{"compound": "Y2BiO2", "space_group": "I4/mmm, #139", "system": "uniaxial [100] strain of +4.5%, laterally clamped", "method": "DFT (r2SCAN)", "remark": "without LO-TO splitting", "top optical phonon [cm⁻¹]": 512}
{"compound": "Mg4ZnO5", "space_group": "I4/m", "method": "DFT (r2SCAN)", "remark": "doubtful", "hole mass (harmonic mean over directions) [m_e]": 2.272}
{"compound": "chalcopyrite ZnSnAs2", "space_group": "I-42d", "system": "-0.8% uniaxial strain along [001]", "method": "DFT (PBEsol)", "volume [Å³ per atom]": 25, "experiment": "unstrained ZnSnAs2 (I-42d): volume 25.04 Å³/atom (diffraction)"}
{"compound": "Mg2NiZn3", "space_group": "R-3m, #166", "method": "DFT (r2SCAN)", "volume [Å³ per atom]": 15}
{"compound": "GaAl2N3", "space_group": "Cmc21, #36", "method": "DFT (r2SCAN)", "volume [Å³ per atom]": 11}
{"compound": "Mg4TeSe3", "space_group": "Pm-3m, #221", "method": "hybrid DFT (HSE06)", "theoretical band gap [eV]": 2.0}
{"compound": "In3AlAsSb3", "space_group": "R3m", "method": "MACE-MPA-0 (machine-learned potential)", "volume [Å³ per atom]": 33}
{"compound": "Y2Al", "space_group": "I4/mcm", "method": "DFT (r2SCAN)", "density [g/cm³]": 4.006, "mean distance to the nearest neighbour [Å]": 3.140, "lattice constant a [Å]": 7.310, "lattice constant c [Å]": 6.354, "mean distance from the Al site to its 10 nearest neighbours [Å]": 3.148, "experiment": "Y2Al (Pnma): density 4.344 g/cm³ (X-ray density)"}